{"formula": "Ta", "sg": "Im-3m", "xc": "PBE", "bulk modulus [GPa]": 195, "measured": "bulk modulus 200 GPa (298 K, isothermal)"}
{"formula": "F9 Fe2 O3 V2", "sg": "P1, #1", "xc": "PBE+U", "lattice constant a [Å]": 5.333, "lattice constant b [Å]": 5.351, "lattice constant c [Å]": 9.478}
{"formula": "O5 Ta2", "sg": "Cmmm, #65", "case": "-1.5% uniaxial strain along [100]", "xc": "PBE", "volume [Å³ per atom]": 14.1, "measured": "unstrained O5 Ta2 (Pmmm): volume 12.73 Å³/atom (diffraction)"}
{"formula": "Zn2SeTe", "sg": "R3m", "case": "+1.5% biaxial strain in the (0001) plane", "xc": "Stillinger-Weber (force field)", "remark": "without LO-TO splitting", "highest zone-center phonon [cm⁻¹]": 308}